Benchmark for C26H16S2 (P21/c)

Volume. Calculations give 10.42 Å³/atom with HSE06+D3, 9.912 Å³/atom with SevenNet-0+D3(BJ) (machine-learned potential), 10.09 Å³/atom with rVV10 and 10.08 Å³/atom with r2SCAN+D3(BJ). In the lab it is 10.39 Å³/atom (173 K, diffraction) and 10.86 Å³/atom (293 K, diffraction).